cubic FeNaCs2F6 in Fm-3m was studied in r2SCAN+U, where its formation energy from the elements equals -2.96 eV/atom.
Within r2SCAN, cubic MnTi2 in Fd-3m is found to have a formation energy from the elements of -0.06 eV/atom.
rhombohedral Sn3Li4O8 in R-3m was studied in HSE06, where its formation energy from the elements equals -1.74 eV/atom.
orthorhombic Ga2PbTe2Se2 in Cccm was studied in r2SCAN+rVV10, where its formation energy from the elements equals -0.54 eV/atom.
monoclinic Ti4CoS8 in C2/m was studied in r2SCAN, where its formation energy from the elements equals -1.44 eV/atom.
Experiment gives CaSi2 (6-layer polytype, R-3m) a formation enthalpy of -113.4 kJ/mol (powder, 298 K, Knudsen effusion mass spectrometry and microbalance). 3R-CaSi2 was studied in r2SCAN, where its formation energy from the elements equals -0.43 eV/atom.
Within r2SCAN, tetragonal IrCuSr2O6 in I4/m is found to have a formation energy from the elements of -1.82 eV/atom.
Within r2SCAN, Sc8RuAg2 in C2/m is found to have a formation energy from the elements of -0.25 eV/atom.